DFT results

- V5Ru (Cmmm): HSE03+SOC volume per atom 13.0 Å^3/atom
- CaMgAsO4F (C2/c), at 8 GPa: PBEsol volume per atom 11.2 Å^3/atom; vs measured: CaMgAsO4F (C2/c) at ambient pressure: volume = 12.11 Å³/atom (diffraction)